{"formula": "delafossite AgAlO2", "sg": "R-3m", "experimental value": "optical gap = 3.6 eV (powder, diffuse reflectance)", "xc": "B3LYP", "calculated maximum gap around the Fermi energy [eV]": 3.191, "calculated highest occupied to lowest unoccupied eigenvalue gap [eV]": 3.191}
{"formula": "demicheleite-(Cl) (BiSCl)", "sg": "Pnma", "experimental value": "band gap = 1.89 eV (SbSI type)", "xc": "HSE06@PBE", "calculated maximum gap around the Fermi energy [eV]": 2.475, "calculated highest occupied to lowest unoccupied eigenvalue gap [eV]": 2.475}
{"formula": "Al3In3As5Sb", "sg": "Cm", "xc": "mBJ", "calculated maximum gap around the Fermi energy [eV]": 1.066, "calculated highest occupied to lowest unoccupied eigenvalue gap [eV]": 1.066}
{"formula": "GeSi2O6", "sg": "C2", "xc": "DFT (PBE)", "calculated maximum gap around the Fermi energy [eV]": 4.747, "calculated highest occupied to lowest unoccupied eigenvalue gap [eV]": 4.747}
{"formula": "Mo3WS4Se4", "sg": "P3m1", "xc": "PBE+D3(BJ)", "calculated maximum gap around the Fermi energy [eV]": 0.286, "calculated highest occupied to lowest unoccupied eigenvalue gap [eV]": 0.286}
{"formula": "Ga5AlN6", "sg": "Cm", "case": "Si substituting for Ga (site 2 of 5), 1 in 20", "xc": "DFT (PBE)", "calculated maximum gap around the Fermi energy [eV]": 2.075, "calculated highest occupied to lowest unoccupied eigenvalue gap [eV]": 0.000}
{"formula": "Cd4CsAs3", "sg": "P4/mmm", "case": "Sr_{Cs} center, substitution level 1/4", "xc": "DFT (r2SCAN)", "calculated maximum gap around the Fermi energy [eV]": 0.263, "calculated highest occupied to lowest unoccupied eigenvalue gap [eV]": 0.000}
{"formula": "SiGe", "sg": "R-3m", "experimental value": "Si0.5Ge0.5 (alloy, amorphous): optical gap = 1.45 eV (film, hydrogenated a-Si,Ge:H, about 50 at.% Ge, glow discharge, Tauc plot)", "xc": "PBE0", "calculated maximum gap around the Fermi energy [eV]": 1.790, "calculated highest occupied to lowest unoccupied eigenvalue gap [eV]": 1.790}
{"formula": "gamma-silicon nitride", "case": "Bi_{Si} center (6-fold site), substitution level 1/12", "experimental value": "undoped Si3N4 (c (cubic), Fd-3m): band gap = 4.8 eV", "xc": "DFT-LDA", "calculated maximum gap around the Fermi energy [eV]": 0.363, "calculated highest occupied to lowest unoccupied eigenvalue gap [eV]": 0.000}
{"formula": "rhodium(III) oxide", "sg": "R-3c", "case": "O_{i}^× center, 40-site supercell", "experimental value": "undoped Rh2O3 (corundum, R-3c): optical gap = 1.22 eV (298 K, indirect, reflectance)", "xc": "HSEsol", "calculated maximum gap around the Fermi energy [eV]": 2.417, "calculated highest occupied to lowest unoccupied eigenvalue gap [eV]": 2.417}
{"formula": "LaAlO3", "sg": "Cmcm", "case": "neutral Al vacancy (site 1 of 2), 30-atom cell", "experimental value": "undoped LaAlO3 (R-3c): band gap = 5.6 eV (single crystal, optical measurement)", "xc": "HSE06@PBE", "calculated maximum gap around the Fermi energy [eV]": 3.752, "calculated highest occupied to lowest unoccupied eigenvalue gap [eV]": 1.421, "total magnetic moment per cell [μ_B]": 3, "max. atomic spin moment ms [μ_B]": 0.446}
{"formula": "Ge3Si3N8", "sg": "P-6", "xc": "r2SCAN+D3(BJ)", "calculated maximum gap around the Fermi energy [eV]": 3.737, "calculated highest occupied to lowest unoccupied eigenvalue gap [eV]": 3.737}
{"formula": "alpha-RbAlF4", "sg": "P4/mbm", "xc": "HSE06@PBE", "calculated maximum gap around the Fermi energy [eV]": 9.148, "calculated highest occupied to lowest unoccupied eigenvalue gap [eV]": 9.148}
{"formula": "AlGaN2", "sg": "P3m1", "xc": "PBE0@PBE", "calculated maximum gap around the Fermi energy [eV]": 4.890, "calculated highest occupied to lowest unoccupied eigenvalue gap [eV]": 4.890}
{"formula": "MgCd4ZnS6", "sg": "P3m1", "case": "neutral S vacancy (site 2 of 6), 36-atom cell", "xc": "DFT (PBEsol)", "calculated maximum gap around the Fermi energy [eV]": 1.585, "calculated highest occupied to lowest unoccupied eigenvalue gap [eV]": 1.585}
{"formula": "GaIn3Se4", "sg": "P3m1", "case": "S_{Se} center (site 3 of 4), substitution level 1/16", "xc": "PBE+D3(BJ)", "calculated maximum gap around the Fermi energy [eV]": 0.410, "calculated highest occupied to lowest unoccupied eigenvalue gap [eV]": 0.410}